Computed values

Mg₃Sb₂ (C2/m)
functional: optB88-vdW
volume: 27 Å³ per atom
experiment: Mg3Sb2 (P-3m1): volume = 26.18 Å³/atom (diffraction)

HfTaN₂ (P6̄m2)
functional: PBE
volume: 11 Å³ per atom

BeCd₃Te₄ (P4̄3m)
functional: LDA
volume: 30 Å³ per atom

sphalerite (ZnS), under biaxial strain of +0.8% in the (001) plane
functional: Stillinger-Weber (force field)
volume: 20 Å³ per atom
experiment: unstrained ZnS (F-43m): volume = 19.78 Å³/atom (diffraction)

ceria (CeO₂) (Fm3̄m), [111] axis strained uniaxially by -2%
functional: LAK
volume: 14 Å³ per atom
experiment: unstrained CeO2 (Fm-3m): volume = 13.19 Å³/atom (295 K, diffraction)

niccolite (NiAs)
functional: PBE
volume: 15 Å³ per atom
experiment: volume = 14.07 Å³/atom (diffraction)

In (I4/mmm), at 1 GPa
functional: r²SCAN
volume: 26 Å³ per atom
experiment: In (I4/mmm) at ambient pressure: volume = 25.49 Å³/atom (diffraction)

Sr₃PbF₈ (Pm3̄m)
functional: PBEsol
volume: 16 Å³ per atom